- orthorhombic Ca2 O5 Pd3 (space group Cmmm, #65): HSE calculated direct gap Eg^dir 1.03 eV
- KPrPd6O8 (space group Pm-3): HSE (remark: 4f levels left out) calculated direct gap Eg^dir 0.39 eV
- monoclinic Hg2 O13 Ta2 Ti3 (space group C2/c, #15): r2SCAN+U calculated direct gap Eg^dir 1.86 eV
- KAc2O2N (space group P-3m1): PBE0 calculated direct gap Eg^dir 3.51 eV, calculated density 7.31 g/cm^3, signed distance to the hull of all other phases (positive above) 38 meV/atom
- monoclinic As1 P1 S3 (space group P2₁/c, #14): HSE calculated direct gap Eg^dir 2.99 eV
- ScGaO3 (space group Pna21): HSE calculated direct gap Eg^dir 5.37 eV
- orthorhombic O3 Sc2 (space group Pbcn, #60): HSE calculated direct gap Eg^dir 5.48 eV, calculated density 4.07 g/cm^3, signed distance to the hull of all other phases (positive above) 79 meV/atom [lab value: O3 Sc2 (Ia-3): band gap = 6.3 eV; O3 Sc2 (cubic, Ia-3): density = 3.91 g/cm³ (single crystal)]
- orthorhombic Ga1 S3 Sc1 (space group Cmc2₁, #36): HSE calculated direct gap Eg^dir 2.81 eV, calculated band gap with SOC 2.76 eV
- AgCuReCl6 (space group R3): HSE calculated direct gap Eg^dir 2.38 eV, calculated band gap with SOC 2.15 eV
- cubic In2 Mn2 O7 (space group Fd-3m, #227): HSE calculated direct gap Eg^dir 3.13 eV
- tetragonal As1 In2 Sb1 (space group P4₁2₁2, #92): HSE calculated direct gap Eg^dir 0.46 eV, calculated band gap with SOC 0.28 eV [lab value: InAs0.50Sb0.50 (alloy, zinc blende, F-43m): band gap = 0.11 eV (film, 5 K, magneto-infrared transmission)]
- rhombohedral C1 F1 Na3 O3 (space group R-3c, #167): HSE calculated direct gap Eg^dir 6.54 eV
- hexagonal Bi1 Cs1 Li2 (space group P6₃/mmc, #194): r2SCAN+rVV10 calculated direct gap Eg^dir 0.61 eV
- triclinic Al7 B1 Ge1 O28 V7 (space group P1, #1): HSE calculated direct gap Eg^dir 2.81 eV, calculated density 3.64 g/cm^3, signed distance to the hull of all other phases (positive above) 81 meV/atom
- rhombohedral Co1 O3 Te1 (space group R-3, #148): r2SCAN+U+rVV10 calculated direct gap Eg^dir 2.65 eV
- hexagonal Ga4 S1 Se3 (space group P6₃mc, #186): HSE calculated direct gap Eg^dir 1.99 eV
- trigonal Al3 Bi3 Se13 W2 (space group P312, #149): HSE06+D3 calculated direct gap Eg^dir 1.18 eV, calculated band gap with SOC 0.96 eV, calculated density 6.82 g/cm^3, signed distance to the hull of all other phases (positive above) 101 meV/atom
- monoclinic B2 Ba1 Bi1 K1 O6 (space group C2/m, #12): HSE calculated direct gap Eg^dir 4.31 eV
- rhombohedral Li2 Mo2 O8 Zn1 (space group R3, #146): HSE calculated direct gap Eg^dir 5.62 eV
- orthorhombic Se3 Sr1 Zr1 (space group Pnma, #62): HSE calculated direct gap Eg^dir 1.50 eV, calculated band gap with SOC 1.34 eV
- rhombohedral B2 O6 Zn3 (space group R-3c, #167): HSE calculated direct gap Eg^dir 3.90 eV, calculated density 4.07 g/cm^3, signed distance to the hull of all other phases (positive above) 92 meV/atom
- tetragonal As4 Hg3 In2 Se12 (space group P-42c, #112): HSE calculated direct gap Eg^dir 2.33 eV, calculated band gap with SOC 2.23 eV
- monoclinic K1 La1 O4 Si1 (space group P2₁/c, #14): HSE calculated direct gap Eg^dir 6.46 eV
- cubic O12 Sc2 Si3 Sr3 (space group Ia-3d, #230): HSE calculated direct gap Eg^dir 5.52 eV, calculated density 4.23 g/cm^3, signed distance to the hull of all other phases (positive above) 18 meV/atom
- RbNaLiCuTe2 (space group P4mm): HSE06+D3 calculated direct gap Eg^dir 1.91 eV, calculated band gap with SOC 1.69 eV, calculated density 4.83 g/cm^3, signed distance to the hull of all other phases (positive above) 34 meV/atom
- LiZn2InSe4 (space group Pmn21): HSE calculated direct gap Eg^dir 2.46 eV, calculated density 4.79 g/cm^3, signed distance to the hull of all other phases (positive above) 7 meV/atom
- Zn2PN3 (space group Cmc21): r2SCANh calculated direct gap Eg^dir 4.76 eV, calculated density 5.43 g/cm^3, signed distance to the hull of all other phases (positive above) -208 meV/atom
- orthorhombic B1 Cr1 O3 (space group Pnma, #62): r2SCAN+U calculated direct gap Eg^dir 2.63 eV
- monoclinic Mg1 O6 Y2 Zr1 (space group P2₁/c, #14): HSE calculated direct gap Eg^dir 6.37 eV
- rhombohedral In1 Mg2 O6 Sb1 (space group R3, #146): HSE calculated direct gap Eg^dir 4.54 eV, calculated band gap with SOC 4.44 eV
- monoclinic Cu1 Hg1 P1 S2 Si1 (space group P2₁, #4): HSE calculated direct gap Eg^dir 1.88 eV, calculated band gap with SOC 1.87 eV, calculated density 5.32 g/cm^3, signed distance to the hull of all other phases (positive above) 50 meV/atom
- orthorhombic Al2 As1 Sb1 (space group Pmc2₁, #26): HSE calculated direct gap Eg^dir 1.54 eV, calculated band gap with SOC 1.41 eV